First-principles data

Calculations on H4InNF4 (space group I4/mcm, tetragonal) with PBE+D3(BJ) yield a formation energy of -1.55 eV per atom.

With DFT (PBE), we obtain for MnCo7 (space group P4/mmm) (-1.2% biaxial strain in the (001) plane) a net magnetic moment of 1.37 μB per atom.

Calculations on Ba2ZrSnO6 (space group P4/mmm) with DFT (PBE) yield a density of 6.460 g/cm³, a mean distance to the nearest neighbour of 2.275 Å, a lattice constant a of 5.939 Å, a lattice constant c of 4.231 Å and a mean distance from the Sn site to its 6 nearest neighbours of 2.101 Å.

With rev-vdW-DF2, we obtain for Mn3GeO4 (space group Cm) a volume of 11.5 Å³ per atom.

Experiment gives unstrained ZnS (P63mc) a volume of 19.81 Å³/atom (diffraction). Calculations on wurtzite ZnS (space group P63mc) (+1% biaxial strain in the (0001) plane) with PET-OMat-S (machine-learned potential) yield a volume of 20.5 Å³ per atom.

With DFT (PBE), we obtain for TiTaNbIr9 (space group P4mm, tetragonal) a formation energy of -0.68 eV per atom.

Calculations on ordered Mg0.5Zn0.5GeO3 (space group R3, rhombohedral) (uniaxial strain ε = +2.4% along [11-20]) with rigid-ion Morse (force field) yield a volume of 9.9 Å³ per atom.

With DFT (PBE), we obtain for PbSi5C6 (space group P3m1, trigonal) (biaxial ε∥ = -3.6%, (0001) plane) a strain normal to the (0001) plane of 0.982 %.

Calculations on PtPdS4 (space group P21/c) with rev-vdW-DF2 yield a volume of 19.6 Å³ per atom.

Calculations on CuO (space group P42/mmc, tetragonal) with r2SCAN+D3(BJ) yield a density of states within about 0.2 eV of the Fermi level of 0.554 states/eV per atom and a mean Fermi velocity of 2.961 10⁵ m/s.

With DFT (LDA), we obtain for ordered Si3.5Ge1.5C2 (space group R3m, rhombohedral) a density of states within about 0.4 eV of the Fermi level of 0.239 states/eV per atom.

Calculations on ZrWCB (space group R3m) (+1.5% shear strain between [0001] and [1-100]) with PET-OMat-S (machine-learned potential) yield an energy relative to the unstrained cell of 1.800 meV/atom and a shear stress of 3.228 GPa.